compound & space group & case & functional & remark & result & experiment \\
\hline
tetragonal In$_2$RhV$_5$ & P-4m2, #115 & strained +3% in shear between [100] and [001] & PET-OMat-S (machine-learned potential) & - & E$_{strain}$ 1.343 meV per atom; shear stress σ$_s$ 0.938 GPa & - \\
rhombohedral Co$_3$MoSi$_4$ & R3, #146 & biaxially strained by -1% in the (0001) plane & PET-OMat-S (machine-learned potential) & - & V/N 12.0 Å3/atom & - \\
triclinic C$_{15}$Bi$_2$O$_{15}$W$_3$ & P-1, #2 & - & vdW-DF3-opt2 & - & calculated electronic band gap 2.02 eV & - \\
AlIn4Sb3As2 & R3m & - & PET-OMat-S (machine-learned potential) & - & incompressibility 43 GPa & - \\
orthorhombic Au$_3$AgPd$_2$Cr$_2$ & Fmmm, #69 & - & rVV10 & doubtful: it includes the strain energy of another functional's geometry & formation energy per atom 0.05 eV/atom & - \\
monoclinic Ga$_3$BN$_3$P & Cm, #8 & - & BEEF-vdW & - & V/N 12.3 Å3/atom & - \\
Y3Cu2In3 & P-62m & - & WC & - & average DOS within approximately ±0.2 eV of the Fermi level 0.600 states/eV per atom & - \\
tetragonal TaYbO$_4$ & I4$_1$/amd, #141 & - & hybrid DFT (HSE06) & - & V/N 14.0 Å3/atom & TaYbO4 (P2/c): volume = 11.96 Å³/atom (diffraction) \\
GaAlAsSb & P3m1 & - & DFT (PBEsol) & - & minimum optical phonon frequency ω$_{min}$ at the Γ point (imaginary modes negative) 45.40 cm^-1 & - \\
Pb2Cd2SSe3 & Cm & - & GW (G0W0@r2SCAN) & - & calculated electronic band gap 0.99 eV & - \\
tetragonal InFe$_6$Sb & P4/mmm, #123 & biaxially strained by +3.6% in the (001) plane & DFT (r2SCAN) & - & average DOS within approximately ±0.2 eV of the Fermi level 0.444 states/eV per atom; near-E$_F$ spin polarization -31.50 %; largest local spin magnetic moment μ$_{spin}$ 2.901 Bohr magnetons; orbital magnetic moment of the most magnetic element 0.063 Bohr magnetons; E$_{strain}$ 13.21 meV per atom; average in-plane stress (σ$_{xx}$ + σ$_{yy}$)/2 (tensile > 0) 3.773 GPa & - \\
monoclinic FeAsP & P2/m, #10 & - & RPA@r2SCAN & - & formation energy per atom -0.33 eV/atom & - \\
triclinic C$_9$H$_{11}$NO$_3$ & P1, #1 & pressure: 1 GPa & r2SCAN+D3(BJ) & - & minimum optical phonon frequency ω$_{min}$ at the Γ point (imaginary modes negative) 86.06 cm^-1 & - \\
tetragonal Al$_3$Co$_2$Cu & I4/mmm, #139 & strained +4.5% in shear between [100] and [001] & DFT (LDA) & - & average DOS within approximately ±0.4 eV of the Fermi level 0.512 states/eV per atom & - \\
ScIn2Al2Sb5 & R3m & - & DFT (PBEsol) & - & V/N 32.5 Å3/atom & - \\
trigonal ordered AgIn$_{0.5}$Ga$_{0.5}$O$_2$ & P-31m, #162 & - & hybrid DFT (HSE06) & doubtful: it includes the strain energy of another functional's geometry & energy per atom referenced to the P-3m1 atomic arrangement -27.87 meV per atom & - \\